Computed values

crystal, space group, method, result, experiment
Nb₂AlC MAX phase, "P6₃/mmc, hexagonal", OFR2, G (polycrystalline average) 118 GPa; polycrystalline Young's modulus E 292 GPa; ν_iso 0.238; elastic stiffness constant C11 322 GPa; elastic stiffness constant C12 104 GPa; elastic stiffness constant C13 127 GPa, "shear modulus = 117 GPa (polycrystal, ultrasonic speeds of sound), Young's modulus = 286 GPa (polycrystal, ultrasonic speeds of sound), Poisson's ratio = 0.21"
normal spinel magnesium aluminum oxide, -, BEEF-vdW, G (polycrystalline average) 99.1 GPa; polycrystalline Young's modulus E 251 GPa; ν_iso 0.267; elastic stiffness constant C11 255 GPa; elastic stiffness constant C12 142 GPa; elastic stiffness constant C13 142 GPa, "shear modulus = 106 GPa (294 K, impulse excitation of vibration), Young's modulus = 260 GPa (spinel, typical, dense ceramic), Poisson's ratio = 0.26 (spinel, polycrystal, 293 K), C11 = 290.99 GPa (spinel, single crystal, 298 K, adiabatic, synthetic crystal, Brillouin scattering), C12 = 154 GPa (spinel, single crystal, 298 K, adiabatic)"
CsCl-type TmCd, -, r2SCAN0, G (polycrystalline average) 39.8 GPa; polycrystalline Young's modulus E 100 GPa; ν_iso 0.256; elastic stiffness constant C11 96.9 GPa; elastic stiffness constant C12 54.0 GPa; elastic stiffness constant C13 54.0 GPa, -
Bi4Ge3O12, I-43d, r2SCANh, G (polycrystalline average) 46.4 GPa; polycrystalline Young's modulus E 110 GPa; ν_iso 0.184; elastic stiffness constant C11 122 GPa; elastic stiffness constant C12 25.9 GPa; elastic stiffness constant C13 25.9 GPa, "C11 = 115.8 GPa (single crystal, 298 K), C12 = 27 GPa (single crystal, 298 K)"
rock-salt RbCl, Fm-3m, DFT-LDA, G (polycrystalline average) 9.77 GPa; polycrystalline Young's modulus E 25.5 GPa; ν_iso 0.306; elastic stiffness constant C11 53.6 GPa; elastic stiffness constant C12 6.0 GPa; elastic stiffness constant C13 6.0 GPa, "shear modulus = 7.73 GPa (rock salt, 300 K, Hill average from single-crystal stiffnesses, ultrasonic pulse), Young's modulus = 21 GPa (cubic, polycrystal, 293 K), Poisson's ratio = 0.295 (rock salt, 298 K, Hill average of single-crystal elastic constants, ultrasonic pulse), C11 = 36.1 GPa (cubic, 298 K), C12 = 6.12 GPa (cubic, single crystal, 300 K)"
nickel, -, DFT-LDA, G (polycrystalline average) 115 GPa; polycrystalline Young's modulus E 300 GPa; ν_iso 0.304; elastic stiffness constant C11 350 GPa; elastic stiffness constant C12 208 GPa; elastic stiffness constant C13 208 GPa, "shear modulus = 76 GPa (typical value), Young's modulus = 206 GPa (293 K), Poisson's ratio = 0.31 (fcc), C11 = 251 GPa (fcc, single crystal), C12 = 147.3 GPa (fcc)"
ulexite (NaCaB₅O₆(OH)₆·5H₂O), -, B3LYP, G (polycrystalline average) 16.9 GPa; polycrystalline Young's modulus E 42.8 GPa; ν_iso 0.264; elastic stiffness constant C11 67.7 GPa; elastic stiffness constant C12 12.8 GPa; elastic stiffness constant C13 13.0 GPa, -
half-Heusler titanium cobalt antimonide, -, rVV10, G (polycrystalline average) 72.0 GPa; polycrystalline Young's modulus E 184 GPa; ν_iso 0.277; elastic stiffness constant C11 248 GPa; elastic stiffness constant C12 82.5 GPa; elastic stiffness constant C13 82.5 GPa, "Young's modulus = 196 GPa (half-Heusler, polycrystal, spark plasma sintered, PEM)"
delta-aluminum oxide hydroxide, "Pmn2₁, orthorhombic", GGA-PBEsol, G (polycrystalline average) 147 GPa; polycrystalline Young's modulus E 346 GPa; ν_iso 0.175; elastic stiffness constant C11 412 GPa; elastic stiffness constant C12 76.3 GPa; elastic stiffness constant C13 94.0 GPa, "shear modulus = 145.2 GPa (single crystal, Brillouin scattering)"
Tl, P63/mmc, r2SCAN+rVV10, G (polycrystalline average) 6.73 GPa; polycrystalline Young's modulus E 19.0 GPa; ν_iso 0.414; elastic stiffness constant C11 42.6 GPa; elastic stiffness constant C12 34.8 GPa; elastic stiffness constant C13 30.2 GPa, "shear modulus = 2.71 GPa, Young's modulus = 7.9 GPa (hcp, 298 K), Poisson's ratio = 0.45 (α-Tl, hcp), C11 = 40.8 GPa (hexagonal, single crystal, 298 K, adiabatic), C12 = 35.4 GPa (single crystal, 300 K), C13 = 29 GPa (single crystal, 300 K)"
L12 LiAl₃, -, r2SCAN+D4, G (polycrystalline average) 51.6 GPa; polycrystalline Young's modulus E 125 GPa; ν_iso 0.210; elastic stiffness constant C11 150 GPa; elastic stiffness constant C12 32.8 GPa; elastic stiffness constant C13 32.8 GPa, -
LaFe₄Sb₁₂, "Im3̄, cubic", BLYP, G (polycrystalline average) 48.1 GPa; polycrystalline Young's modulus E 117 GPa; ν_iso 0.215; elastic stiffness constant C11 150 GPa; elastic stiffness constant C12 27.6 GPa; elastic stiffness constant C13 27.6 GPa, "shear modulus = 57 GPa (skutterudite, 298 K, 99% dense), Young's modulus = 141 GPa (skutterudite, 298 K, 99% dense), Poisson's ratio = 0.23 (skutterudite, 298 K, 99% dense)"
AlB2-type tantalum diboride, -, PBE+D3, G (polycrystalline average) 213 GPa; polycrystalline Young's modulus E 523 GPa; ν_iso 0.227; elastic stiffness constant C11 632 GPa; elastic stiffness constant C12 143 GPa; elastic stiffness constant C13 218 GPa, "shear modulus = 228 GPa (powder), Young's modulus = 551 GPa"
rock-salt calcium telluride, -, B3LYP, G (polycrystalline average) 24.2 GPa; polycrystalline Young's modulus E 59.4 GPa; ν_iso 0.227; elastic stiffness constant C11 76.7 GPa; elastic stiffness constant C12 16.1 GPa; elastic stiffness constant C13 16.1 GPa, -
filled skutterudite CeFe4P12, Im-3, HSE06+D3, G (polycrystalline average) 158 GPa; polycrystalline Young's modulus E 367 GPa; ν_iso 0.163; elastic stiffness constant C11 409 GPa; elastic stiffness constant C12 67.6 GPa; elastic stiffness constant C13 67.6 GPa, -
zinc tungstate, "P2/c, monoclinic", HSEsol, G (polycrystalline average) 59.2 GPa; polycrystalline Young's modulus E 159 GPa; ν_iso 0.343; elastic stiffness constant C11 254 GPa; elastic stiffness constant C12 118 GPa; elastic stiffness constant C13 132 GPa, -
zinc-blende AlAs, F-43m, r2SCAN+D4, G (polycrystalline average) 45.2 GPa; polycrystalline Young's modulus E 114 GPa; ν_iso 0.256; elastic stiffness constant C11 118 GPa; elastic stiffness constant C12 57.3 GPa; elastic stiffness constant C13 57.3 GPa, "shear modulus = 42.4 GPa, Young's modulus = 116 GPa, Poisson's ratio = 0.26 (zincblende), C11 = 120 GPa, C12 = 57 GPa (zincblende, 298 K)"
rock-salt yttrium monosulfide, -, optB86b-vdW, G (polycrystalline average) 46.0 GPa; polycrystalline Young's modulus E 120 GPa; ν_iso 0.302; elastic stiffness constant C11 252 GPa; elastic stiffness constant C12 25.5 GPa; elastic stiffness constant C13 25.5 GPa, "shear modulus = 48.88 GPa (NaCl type, polycrystal), Young's modulus = 125.5 GPa (single crystal, isotropic average of ultrasonic single-crystal elastic constants), Poisson's ratio = 0.284 (single crystal, isotropic average of ultrasonic single-crystal elastic constants), C11 = 250 GPa, C12 = 20 GPa"
scheelite-type barium molybdate, "I4₁/a, tetragonal", MS2, G (polycrystalline average) 24.6 GPa; polycrystalline Young's modulus E 65.0 GPa; ν_iso 0.324; elastic stiffness constant C11 94.7 GPa; elastic stiffness constant C12 54.3 GPa; elastic stiffness constant C13 44.2 GPa, -
lutetium nickel borocarbide, "I4/mmm, tetragonal", BLYP, G (polycrystalline average) 68.0 GPa; polycrystalline Young's modulus E 180 GPa; ν_iso 0.325; elastic stiffness constant C11 255 GPa; elastic stiffness constant C12 138 GPa; elastic stiffness constant C13 118 GPa, "C11 = 293.9 GPa (77 K, ultrasonic phase method), C12 = 163.4 GPa (77 K, ultrasonic phase method)"
antifluorite disodium sulfide, "Fm3̄m, cubic", AM05, G (polycrystalline average) 18.0 GPa; polycrystalline Young's modulus E 44.3 GPa; ν_iso 0.231; elastic stiffness constant C11 53.4 GPa; elastic stiffness constant C12 14.6 GPa; elastic stiffness constant C13 14.6 GPa, "C11 = 81.4 GPa (antifluorite), C12 = 33.4 GPa (antifluorite)"
DyVO4, I41/amd, PBE+D3, G (polycrystalline average) 50.7 GPa; polycrystalline Young's modulus E 136 GPa; ν_iso 0.336; elastic stiffness constant C11 252 GPa; elastic stiffness constant C12 48.7 GPa; elastic stiffness constant C13 85.8 GPa, "C11 = 242 GPa, C12 = 50 GPa (tetragonal I4_1/amd, 298 K, Brillouin scattering)"
karrooite (MgTi2O5), Cmcm, vdW-DF-cx, G (polycrystalline average) 73.2 GPa; polycrystalline Young's modulus E 192 GPa; ν_iso 0.310; elastic stiffness constant C11 315 GPa; elastic stiffness constant C12 153 GPa; elastic stiffness constant C13 106 GPa, Young's modulus = 250 GPa (298 K)
skutterudite cobalt triarsenide, -, B3LYP, G (polycrystalline average) 90.9 GPa; polycrystalline Young's modulus E 211 GPa; ν_iso 0.162; elastic stiffness constant C11 241 GPa; elastic stiffness constant C12 35.9 GPa; elastic stiffness constant C13 35.9 GPa, -
B2 nickel titanium, "Pm3̄m, cubic", r²SCAN, G (polycrystalline average) 34.7 GPa; polycrystalline Young's modulus E 97.7 GPa; elastic stiffness constant C11 205 GPa; elastic stiffness constant C33 205 GPa; elastic stiffness constant C44 46.1 GPa; elastic stiffness constant C66 46.1 GPa, "Young's modulus = 83 GPa (austenite), C11 = 180 GPa (B2), C44 = 40 GPa (B2); TiNi (phase not stated): shear modulus = 27 GPa (parent (austenite) phase)"
sillenite Bi₁₂GeO₂₀, -, MS2, G (polycrystalline average) 33.8 GPa; polycrystalline Young's modulus E 85.7 GPa; ν_iso 0.267; elastic stiffness constant C11 125 GPa; elastic stiffness constant C12 29.1 GPa; elastic stiffness constant C13 29.1 GPa, "shear modulus = 34.95 GPa (cubic, single crystal, 295 K, Hill average of single-crystal constants, adiabatic, resonance), Young's modulus = 82 GPa, Poisson's ratio = 0.216 (cubic, single crystal, 295 K, Hill average of single-crystal constants, adiabatic, resonance), C11 = 128 GPa (single crystal, 300 K), C12 = 30.5 GPa (single crystal, 300 K)"
Ca₃Fe₂Si₃O₁₂, "Ia3̄d, cubic", PBE+U, G (polycrystalline average) 76.5 GPa; polycrystalline Young's modulus E 193 GPa; ν_iso 0.263; elastic stiffness constant C11 247 GPa; elastic stiffness constant C12 80.6 GPa; elastic stiffness constant C13 80.6 GPa, "shear modulus = 90 GPa (andradite, garnet, single crystal, 298 K, 96 mol% andradite), C11 = 289 GPa (andradite, garnet, single crystal, 298 K, 96 mol% andradite), C12 = 92 GPa (andradite, garnet, single crystal, 298 K, 96 mol% andradite)"
perovskite KCoF3, Pm-3m, PBE+U, G (polycrystalline average) 33.2 GPa; polycrystalline Young's modulus E 85.7 GPa; ν_iso 0.292; elastic stiffness constant C11 121 GPa; elastic stiffness constant C12 42.7 GPa; elastic stiffness constant C13 42.7 GPa, "shear modulus = 36.92 GPa (perovskite, 298 K, Hill average of measured single-crystal constants, ultrasonic pulse), Poisson's ratio = 0.294 (perovskite, 298 K, Hill average of measured single-crystal constants, ultrasonic pulse)"
strontium nitrate, "Pa3̄, cubic", LAK, G (polycrystalline average) 15.4 GPa; polycrystalline Young's modulus E 40.6 GPa; ν_iso 0.314; elastic stiffness constant C11 48.9 GPa; elastic stiffness constant C12 30.2 GPa; elastic stiffness constant C13 30.2 GPa, "shear modulus = 13.8 GPa (298 K, Hill average of single-crystal elastic constants), Young's modulus = 30.9 GPa (293 K, Hill average of single-crystal elastic constants), Poisson's ratio = 0.302 (298 K, Hill average of single-crystal elastic constants), C11 = 42.5 GPa (at 293 K), C12 = 29.21 GPa (cubic, single crystal, 293 K)"
rutile stannic oxide, "P4₂/mnm, tetragonal", r2SCAN0, G (polycrystalline average) 109 GPa; polycrystalline Young's modulus E 283 GPa; ν_iso 0.297; elastic stiffness constant C11 286 GPa; elastic stiffness constant C12 196 GPa; elastic stiffness constant C13 170 GPa, "shear modulus = 101.8 GPa (rutile), Young's modulus = 263 GPa (298 K), Poisson's ratio = 0.29 (298 K), C11 = 261.7 GPa (single crystal), C12 = 177.2 GPa (cassiterite (rutile structure), 298 K), C13 = 155.5 GPa (single crystal)"
metallic lithium, "Im3̄m, cubic", revPBE, G (polycrystalline average) 4.52 GPa; polycrystalline Young's modulus E 12.1 GPa; ν_iso 0.344; elastic stiffness constant C11 14.2 GPa; elastic stiffness constant C12 12.4 GPa; elastic stiffness constant C13 12.4 GPa, "shear modulus = 4.3 GPa (bcc), Young's modulus = 11.7 GPa (bcc), Poisson's ratio = 0.362 (bcc, 298 K, annealed), C11 = 13.5 GPa (cubic, single crystal, 298 K, adiabatic), C12 = 11.4 GPa (single crystal, 298 K, adiabatic)"
Ni₃Sn₄, "C2/m, monoclinic", HSE, G (polycrystalline average) 55.0 GPa; polycrystalline Young's modulus E 142 GPa; ν_iso 0.293; elastic stiffness constant C11 204 GPa; elastic stiffness constant C12 79.0 GPa; elastic stiffness constant C13 66.7 GPa, "shear modulus = 50 GPa (293 K, from Young's modulus and Poisson's ratio measured in compression), Young's modulus = 135.3 GPa (nanoindentation), Poisson's ratio = 0.33 (monoclinic)"